Computed values

- PbPr₃Mn₄O₁₂ (Pm): DFT (r2SCAN) formation energy -2.65 eV atom⁻¹
- CaCd(SO₄)₂ (I-4m2): a hybrid's calculation of manganese's light (HSE06 ΔSCF on r2SCAN+U's structure, scaled to measurement) luminescence energy of divalent manganese 2.59 eV
- LiCu₄Ga₁₅As₁₀S₁₀ (P-4): DFT (r2SCAN) hydrogenic donor ionization energy E_D 9.4 meV, orbit radius of a donor electron in the hydrogenic model 63.3 Å, total (electronic + ionic) dielectric constant ε_0 for screening of a point charge 12.1
- Sr₂TiGeO₆ (P4/mmm): r2SCAN+rVV10 (remark: no self-trapped carrier was found) electron self-trapping energy 0.00 eV
- (CH₄)(S₈) (P4/n): r2SCAN+rVV10 magnetization M 0.00 μB per atom
- Ho₁₄Si₃As₁₃ (P-6m2): DFT (r2SCAN) shear modulus G 57 GPa, tensile modulus 140 GPa
- MnFeSi(210) (Pnma): DFT (r2SCAN) workfunction 4.75 eV
- Cs₅Ba₄Nb₄O₁₆(001) (P-1): r2SCAN+rVV10 workfunction 1.87 eV
- K3Co2TaN4 (P-1): DFT (r2SCAN) area-weighted mean surface energy from the Wulff construction 0.51 J m-2, dominant facet family's share of the equilibrium crystal shape (ECS) area 31 %, flatness of the crystal's equilibrium form 1.11, elongation of the Wulff shape 3.38, sphericity (Wulff construction) 0.77, E_f of a 5 nm nanoparticle -0.345 eV atom⁻¹
- KZr₃O₂N₂ (P6₃/mmc): DFT (r2SCAN) formation energy -2.31 eV atom⁻¹
- Al₃RhS₆ (R3): DFT (r2SCAN) magnetization M 0.00 μB per atom
- WMnIr₂ (Pmma): DFT (r2SCAN) formation energy -0.34 eV atom⁻¹
- Li₂Ba₂Mg₂Al₂GeSiN₈ (P-4): r2SCAN+U ΔSCF, scaled to measurement estimated energy of the first Ce³⁺ 4f–5d absorption band 1.77 eV
- Ni2Ir11CdSn12Bi2 (P-3m1): DFT (r2SCAN) ρ_calc 12.40 g/cm³, energy relative to competing phases 47 meV per atom, cohesive energy E_c 4.91 eV atom⁻¹, electronic DOS g(E_F) 0.41 per eV per atom
- ReRh (Pmma): DFT (r2SCAN) transport spin polarization (negative if minority spins dominate) 0.00 %, lowest intraband plasma frequency over all polarization directions 4.28 eV, free-carrier plasma frequency along the direction where it is highest 7.06 eV, product of bulk resistivity and electron mean free path 8.6 10⁻¹⁶ Ω m², resistivity times electron mean free path along the axis where the product is smallest 6.1 10⁻¹⁶ Ω m², ρλ figure of merit along the least favorable axis 15.1 10⁻¹⁶ Ω m²
- LiGeSeS (P1): r2SCAN+D4 ρ_calc 3.56 g/cm³, energy relative to competing phases 22 meV per atom